Crystal, Space group, Case, Method, Remark, Result, experiment
Ba3IrO6, C2/m, +2.4% biaxial strain in the (010) plane, PBEsol0, -, largest atomic spin magnetic moment 1.710 μ_B, -
Ta2VO6, P42/mnm, +1% biaxial strain in the (100) plane, r2SCAN, not the ground state, largest atomic spin magnetic moment 2.462 μ_B; energy relative to the unstrained structure 1.881 meV/atom; avg. in-plane stress (+ = tension) 2.705 GPa, -
BaCrO6P, P312, -, vdW-DF-cx, -, largest atomic spin magnetic moment 1.016 μ_B, -
CuCoRhF6, P312, spins parallel, LDA+U, -, largest atomic spin magnetic moment 2.600 μ_B, -
ordered PuSe0.25S0.75, Pm-3m, +2.4% biaxial strain in the (001) plane, HSEsol, -, largest atomic spin magnetic moment 5.161 μ_B, -
titanium trichloride (TiCl3), -, "2D sheet, +4% uniaxial strain along a shortest lattice vector", r2SCAN, -, "largest atomic spin magnetic moment 0.893 μ_B; energy relative to the unstrained structure 3.455 meV/atom; σ2D (uniaxial, tensile positive) 0.868 N/m", -
cobalt metagermanate (CoGeO3), Cmcm, on the lattice of MnGeO3, r2SCAN, -, largest atomic spin magnetic moment 2.673 μ_B, "unstrained CoGeO3 (C2/c): ordered moment = 4.39 μB (single crystal, for Co, 3 K, single-crystal neutron diffraction)"
CuF2O3W, P21/m, at 4 GPa, HSE06, -, largest atomic spin magnetic moment 0.806 μ_B, -
Ruddlesden–Popper O7Sr3V2, -, -, HSE06, -, largest atomic spin magnetic moment 1.064 μ_B, -
CuO7S2, P-1, -, AM05, "doubtful: a missing or small moment may come from starting with too little spin, or none", largest atomic spin magnetic moment 0.000 μ_B, -
Rb2Mn2Nb4O13, C2/m, -, r2SCAN, -, largest atomic spin magnetic moment 4.510 μ_B, -
CaO4Pu, R-3m, -, PBEsol+U, -, largest atomic spin magnetic moment 2.568 μ_B, -
Cu4GeNi2O10Si, Cm, "+2.25% uniaxial strain along [001], other dimensions held", r2SCAN, -, "largest atomic spin magnetic moment 1.699 μ_B; energy relative to the unstrained structure 4.836 meV/atom; uniaxial stress (+ tensile, − compressive) 5.897 GPa", -
MgO3V, Cmcm, -1% biaxial strain in the (010) plane, DSH, -, largest atomic spin magnetic moment 1.070 μ_B; median photon energy of the optical transitions 13.60 eV, -
C20H16Br4FeS8Se8, P-1, "-2.4% biaxial strain in the (010) plane, other dimensions held", HSE06+D3(BJ), -, largest atomic spin magnetic moment 3.991 μ_B, -
AuCr2Se4, Fd-3m, spins parallel, r²SCAN+SOC, -, largest atomic spin magnetic moment 3.062 μ_B; largest orbital moment magnitude on any atom 0.029 μ_B, -
paramelaconite (Cu4O3), -, -, HSE06, -, largest atomic spin magnetic moment 0.725 μ_B, "ordered moment = 0.46 μB (for Cu, on Cu²⁺, the only magnetic site, by neutron diffraction, on a natural single crystal)"
BrCs2F6Fe, I4/mmm, "+2.4% uniaxial strain along [110], other dimensions held", rMS-RPBEl, -, largest atomic spin magnetic moment 2.762 μ_B, -
Cl6CoTi, R-3, on the lattice of MnTiCl6, HSE06, -, largest atomic spin magnetic moment 2.716 μ_B; median photon energy of the optical transitions 6.780 eV, -
CsMnFeCl6, P-31c, -, SOGGA, not the ground state; doubtful: the smearing may have much effect on the result, largest atomic spin magnetic moment 4.327 μ_B, -
Sr2LaFe3O9, P-3m1, -, HSE06, -, largest atomic spin magnetic moment 3.894 μ_B, "Sr2LaFe3O9 (P-3c1): ordered moment = 3.28 μB (for Fe, 5 K, neutron powder diffraction)"
MnO6PdPt, P-31c, -, revPBE0, -, largest atomic spin magnetic moment 3.080 μ_B, -
BaFeO8S2, P-3m1, +0.75% uniaxial strain along [0001], HSE06, -, "largest atomic spin magnetic moment 3.650 μ_B; energy relative to the unstrained structure 0.149 meV/atom; uniaxial stress (+ tensile, − compressive) 0.434 GPa", -
corundum-type vanadium sesquioxide, -, +1% uniaxial strain along [11-20], HSE06, -, largest atomic spin magnetic moment 1.898 μ_B, unstrained V2O3 (R-3c): ordered moment = 1.2 μB (for V)